Simulation summary

tetragonal Tl4GeBi2S in I-42m, No. 121 / DFT (LDA) / atomic volume: 33.8 Å³ per atom
monoclinic CdMgTe2 in Pm, No. 6 / BLYP / atomic volume: 39.3 Å³ per atom
rhombohedral Zn3HgS2Te2 in R3m, No. 160 / PET-OMat-S (machine-learned potential) / atomic volume: 26.2 Å³ per atom
ZrPdSn in P63/mmc / MS1 / atomic volume: 19.0 Å³ per atom [observed: ZrPdSn (F-43m): volume = 21.05 Å³/atom (diffraction)]
ZrNi2As2 in P-3m1 / vdW-DF-cx / atomic volume: 16.1 Å³ per atom
NaAgHgSiTe4 in I-4 / hybrid DFT (HSE06) / atomic volume: 33.4 Å³ per atom
hexagonal Zr6Sr5BaO18 in P-6m2, No. 187 / DFT (r2SCAN) / atomic volume: 14.9 Å³ per atom
monoclinic SnHgLi2TeSe3 in Cm, No. 8 / PET-OMat-S (machine-learned potential) / atomic volume: 28.6 Å³ per atom
orthorhombic TaInO4 in Cmmm, No. 65 / DFT (r2SCAN) / atomic volume: 12.4 Å³ per atom [observed: TaInO4 (P2/c): volume = 11.98 Å³/atom (diffraction)]
cubic GaIrTiZn in F-43m, No. 216 / DFT (LDA) / atomic volume: 13.9 Å³ per atom
tetragonal Ni2PdRuGe2 in P4mm, No. 99 / DFT (r2SCAN) / atomic volume: 13.1 Å³ per atom
rhombohedral Ir3S8 in R-3, No. 148 / PET-OMAD-S (machine-learned potential) / atomic volume: 16.1 Å³ per atom